Computed values

trigonal Pt3Pd2 [P-3m1, no. 164], on the lattice of Pt3Au2; MS0; average DOS within approximately ±0.2 eV of the Fermi level 1.728 states/eV per atom
BeZn4S4Te [R3m], -2.4% uniaxial strain along [11-20]; HISS; volume 19.9 Å³/atom
ceria (cerium(IV) oxide); DFT (LDA); theoretical minimum direct band gap 2.002 eV [experimental value: smallest direct gap = 3.37 eV (fluorite, powder, diffuse reflectance)]
rhombohedral WNbC2 [R3m, no. 160]; DFT-PBEsol; average DOS within approximately ±0.2 eV of the Fermi level 0.359 states/eV per atom; mean Fermi velocity ⟨v_F⟩ 5.016 10⁵ m/s
Pd2Ag2Ga [Fmmm]; DFT-PBEsol (remark: doubtful); lattice parameter c 18.25 Å
orthorhombic K2ScRuO6 [Amm2, no. 38]; DFT-r2SCAN; density 3.437 g/cm^3; mean NN distance 2.018 Å; lattice parameter a 3.779 Å; length of lattice vector b 7.431 Å; lattice parameter c 11.02 Å; d_avg (Sc site to first-shell neighbours) 1.901 Å
monoclinic Ba2Ag5AsSe5S [Cm, no. 8]; DFT-r2SCAN; average distance from the As site to its 6 nearest neighbors 2.832 Å
trigonal RbNiBiF6 [P3, no. 143]; DFT-r2SCAN; total magnetic moment per atom 0.22 Bohr magnetons per atom